Calculated properties

## C₄H₄N₈ in P2₁/c
rVV10 results
volume: 10 Å3/atom
measured: volume 10.52 Å³/atom (293 K, diffraction)

## MnCoNi2 in Pmmm
MACE-MPA-0 (machine-learned potential) results
volume: 11 Å3/atom